{"formula": "BaRuO4", "sg": "P21/c", "xc": "r2SCAN meta-GGA", "volume [Å3/atom]": 17.2}
{"formula": "LuHfTaO3", "sg": "P-6", "xc": "r2SCAN meta-GGA", "volume [Å3/atom]": 12.4}
{"formula": "phosphorus trioxide (P2O3)", "sg": "P2_1/c", "xc": "r²SCAN+rVV10", "volume [Å3/atom]": 14.0, "measured": "P2O3 (P21/m): volume = 16.60 Å³/atom (diffraction)"}
{"formula": "Ga7N6", "sg": "R3m", "xc": "r2SCAN meta-GGA", "volume [Å3/atom]": 12.0}